First-principles data

RuIr2Si6 (ruthenium iridium silicide) (space group I4/mmm), (100) slab, 3.9 Å film / PBEsol / density of states within about 0.2 eV of the Fermi energy: 0.517 states/eV per atom
Ba-Sn compound BaSn (space group Cmcm), (001) slab, 9.5 Å film / PBE / mean distance to the closest neighbouring atom: 3.306 Å / z_max − z_min of the slab's atomic positions: 7.427 Å / smallest interatomic separation: 2.916 Å
Fe-Co-Ni compound Fe3Co2Ni (space group P4/mmm) / optB88-vdW / density of states within about 0.4 eV of the Fermi energy: 1.043 states/eV per atom / spin polarisation in the vicinity of the Fermi level: -70.31 % / highest spin magnetic moment among all atomic sites: 2.740 Bohr magnetons
Hg2ZnCdTe4 (space group I-42m) / PBE+D3(BJ) (remark: doubtful: it includes the strain energy of another functional's geometry) / formation energy referenced to the P-4m2 phases of HgZnTe2 and HgCdTe2: -1.678 meV per atom
zinc-blende InAs (space group F-43m), neutral As vacancy, 32-atom cell / HSE06+D3(BJ) (remark: doubtful) / net magnetic moment of the simulation cell (spin only): 1 Bohr magnetons
SnGe2 (tin germanide) (space group C2/m), (100) slab, 18.9 Å film, hydrogen-capped / PBEsol (remark: doubtful) / electron work function: 4.24 eV
Cd4S3Te (space group R-3m) / r2SCAN / E_form: -0.62 eV atom⁻¹
MoS2Se2W (space group Cm), neutral Mo_W (next to 2 S and 4 Se), 24-atom cell / HSE06@PBE / calculated widest band gap in the vicinity of the Fermi level: 1.240 eV / calculated energy separation between the highest filled and lowest empty states: 1.240 eV [experimental value: MoS2Se2W (alloy, P63/mmc): optical gap = 1.74 eV (nanostructure, UV-Vis absorbance)]
SnGeSe4 (space group P2/m), sheet, 1 layer / r2SCAN+D3(BJ) / electron affinity: 5.58 eV
RuIrO4 (ruthenium iridium oxide) (space group P-421m), Al_Ru, 1 in 4 / PBEsol / substitution energy E_sub: -4.51 eV
MoSSe (space group P-6m2), neutral V_Se, 24-atom cell / GFN1-xTB (tight binding) (remark: doubtful: it relaxed to a cell whose proportions differ from the given one's by over 8%) / calculated energy separation between the highest filled and lowest empty states: 0.035 eV
beta-Si3N4 (space group P63/m), neutral Si vacancy, 28-atom cell / LDA (remark: doubtful: the moment doesn't fit the electron count, so bands are partly filled on this k-mesh) / net magnetic moment of the simulation cell (spin only): 3.407 Bohr magnetons / highest spin magnetic moment among all atomic sites: 0.344 Bohr magnetons